Calculated properties

high quartz (silica), -2.25% [0001] uniaxial strain by PBE -> calculated electronic band gap 5.57 eV [observed: unstrained SiO2 (phase not stated): band gap 8.95 eV]
niobium carbide (NbC) (space group P-6m2, No. 187) by TPSS -> DOS within ~0.2 eV of E_F 0.843 states/eV per atom, mean carrier speed at the Fermi energy 3.594 10⁵ m/s
Co4AlSiO8 (space group F-43m, No. 216), +2.4% [111] uniaxial strain by PBE -> magnetic moment 0.93 μ_B/atom
Si4GeC3 (space group P-43m) by WC (remark: doubtful: it includes the strain energy of another functional's geometry) -> ΔH_f 0.20 eV atom⁻¹
Li2VNbO6 (space group R3) by HSE06 -> calculated minimum direct band gap 4.076 eV
hexagonal lanthanum oxide (space group P-3m1, No. 164) by PBEsol -> softest optical mode frequency at q = 0 (negative if unstable) 104.0 cm-1, mean electronic dielectric constant ε_∞ 4.868 [observed: electronic permittivity 4 (from refractive index squared)]
potassium metagermanate (K2GeO3) (space group C2/c, No. 15) by HSEsol -> calculated minimum direct band gap 4.105 eV
Pb5Zr3Ti2O15 (space group Cm), +2% uniaxial strain along [100] by PET-OMAD-S (machine-learned potential) -> volume 13.6 A^3/atom
Na2NbBiO6 (space group R-3) by MACE-MPA-0 (machine-learned potential) (remark: without LO-TO splitting) -> ω_max(Γ) 761 cm-1
HgPbTe2 (space group P4/mmm) by PBEsol -> Θ_D (elastic) 151.6 K
Ge5S3Te2 (space group I4/mmm, No. 139) by LDA -> volume 21.5 A^3/atom
zinc aluminate spinel by HSE06@PBE -> calculated minimum direct band gap 5.996 eV
Sn2GeSiO8 (space group Pm, No. 6) by HSE06 -> calculated minimum direct band gap 3.336 eV
BiSb3Se3Te3, two-dimensional structure, in-plane uniaxial ε = +2%, ⊥ shortest lattice translation by MACE-MPA-0+D3(BJ) (machine-learned potential) -> strain energy 1.586 meV atom⁻¹, uniaxial membrane stress (negative in compression) 0.838 N/m
VMo3P4 (vanadium molybdenum phosphide) (space group Pmm2, No. 25), +1% [001] uniaxial strain by LAK -> calculated electronic band gap 0.00 eV
MgGeO2 (space group P4/nmm, No. 129) by MACE-MPA-0 (machine-learned potential) (remark: doubtful: it includes the strain energy of another functional's geometry) -> ΔH_f -1.82 eV atom⁻¹
Bi2RuFeO6 (bismuth ruthenium iron oxide) (space group R3, No. 146), (0001) in-plane biaxial strain of -0.5% by PBEsol -> DOS within ~0.2 eV of E_F 0.675 states/eV per atom, spin polarization ratio near the Fermi energy 23.01 %, maximum spin magnetic moment on a single atom 3.596 μ_B, strain energy 0.449 meV atom⁻¹, average of the two in-plane principal stresses (tension taken as positive) -1.156 GPa
ScGaO3 (scandium gallium oxide) (space group R3c, No. 161), same cell size and shape as ScAlO3 by MACE-MPA-0 (machine-learned potential) -> Voigt–Reuss–Hill shear modulus 84.25 GPa, Young's modulus (Voigt–Reuss–Hill average) 226.9 GPa, elastic constant C11 409.9 GPa, elastic constant C12 238.5 GPa, elastic constant C13 180.8 GPa, elastic constant C33 276.7 GPa
AuGaO2 (gold gallium oxide) (space group P4/mmm, No. 123), same cell size and shape as AuInO2 by LDA -> DOS within ~0.2 eV of E_F 0.444 states/eV per atom, mean carrier speed at the Fermi energy 2.597 10⁵ m/s
SnGe5Si2 (space group P3m1, No. 156), P3m1 configuration, 20% heteroatomic pairs by LDA -> DOS within ~0.4 eV of E_F 0.101 states/eV per atom
hafnium oxide (HfO2) (space group I4_1/amd, No. 141), same cell size and shape as TiO2 by PBE+SOC -> calculated minimum direct band gap 4.485 eV [observed: unstrained HfO2 (monoclinic, P21/c): smallest direct gap 5.61 eV (powder, 300 K, diffuse reflectance)]
Ga3As2Bi (space group I-4m2, No. 119) by r2SCAN -> ΔH_f -0.25 eV atom⁻¹
SiGe (space group P2_1/m, No. 11), (001) in-plane biaxial strain of +2.4% by PBE (remark: without LO-TO splitting) -> ω_max(Γ) 460 cm-1 [observed: Si0.5Ge0.5 (diamond-type random alloy, Fd-3m): highest zone-centre phonon 490 cm⁻¹ (film, 300 K, Raman scattering)]
CSiO4 (space group Cmmm) by GW (G₀W₀@PBE) -> calculated minimum direct band gap 3.470 eV